{"formula": "NbP", "sg": "P63/mmc, #194", "case": "initial structure: NiAs type", "xc": "r²SCAN", "near-Fermi-level density of states (DOS, window half-width ≈ 0.2 eV) [states/eV per atom]": 0.389}
{"formula": "TaNbP2", "sg": "Pmm2, #25", "xc": "GGA-PBEsol", "a-axis length [angstrom]": 3.288, "unit cell dimension b [angstrom]": 3.318, "c [angstrom]": 5.695, "density [g/cc]": 8.976, "nearest-neighbor distance averaged over all atoms [angstrom]": 2.520, "shortest P–X distance (X in the first shell) [angstrom]": 2.519}
{"formula": "MoSTe", "case": "ultrathin sheet, biaxial in-plane strain ε = +1.5%", "xc": "GGA-PBEsol", "remark": "doubtful", "electron affinity χ [eV]": 3.55}
{"formula": "SnO2", "sg": "Cc, #9", "measured": "SnO2 (P42/mnm): electron mass 0.3 m_e (density-of-states)", "xc": "GGA-PBE", "electron effective mass m* [m0]": 0.50}
{"formula": "B2Al2Sb3As", "sg": "R3m, #160", "xc": "PBE+D3", "remark": "doubtful: it includes the strain energy of another functional's geometry", "ΔE_f [eV atom⁻¹]": 0.32}
{"formula": "In2PBr", "sg": "P-6m2, #187", "xc": "LDA", "remark": "doubtful", "electron effective mass m* [m0]": 0.51}
{"formula": "Fe2CuNi", "sg": "P3m1", "xc": "MACE-MPA-0 (machine-learned potential)", "polycrystalline shear modulus in the Voigt-Reuss-Hill approximation [GPa]": 47.53, "aggregate Young's modulus Y (VRH) [GPa]": 128.2, "elastic tensor component C11 [GPa]": 212.0, "elastic tensor component C12 [GPa]": 129.2, "elastic tensor component C13 [GPa]": 79.21, "elastic tensor component C33 [GPa]": 267.3}
{"formula": "Ti2S3Se", "sg": "P3m1", "xc": "PBE+D3(BJ)", "remark": "doubtful", "near-Fermi-level density of states (DOS, window half-width ≈ 0.2 eV) [states/eV per atom]": 0.301}
{"formula": "alpha-quartz SiO2", "case": "-0.5% isotropic strain within the (0001) plane", "measured": "unstrained SiO2 (P3221): volume 12.56 Å³/atom (diffraction)", "xc": "r²SCAN", "V/N [Å^3/atom]": 12.5}
{"formula": "Ga2AlPAs2", "sg": "I-4m2, #119", "case": "-3.6% isotropic strain within the (100) plane", "xc": "GGA-PBEsol", "remark": "doubtful", "static ε_r": 12.9}
{"formula": "Mg3ZnO4", "sg": "Pmmm, #47", "xc": "rigid-ion Morse (force field)", "V/N [Å^3/atom]": 9.4}
{"formula": "cubic LaAlO3", "case": "uniaxial [110] strain of -1.5%", "measured": "unstrained LaAlO3 (amorphous): band gap 5.6 eV", "xc": "HSE06@PBE", "calculated E_gap [eV]": 4.97}
{"formula": "CdIn2S4", "sg": "Ama2, #40", "measured": "CdIn2S4 (Fd-3m): band gap 2.35 eV (single crystal, room-temperature optical absorption)", "xc": "r²SCAN", "calculated E_gap [eV]": 1.48}
{"formula": "LiAg2Al", "sg": "Fm-3m, #225", "xc": "PBE+D3(BJ)", "calculated E_gap [eV]": 0.00}
{"formula": "NiGa2O4", "sg": "R3m", "case": "+2.25% uniaxial strain along [0001], other dimensions held", "xc": "PET-OMat-S (machine-learned potential)", "strain energy [meV/atom]": 4.676, "uniaxial stress (tension positive) [GPa]": 6.179}
{"formula": "GeSSe", "case": "ultrathin sheet", "xc": "vdW-DF2", "vacuum work function [eV]": 6.12}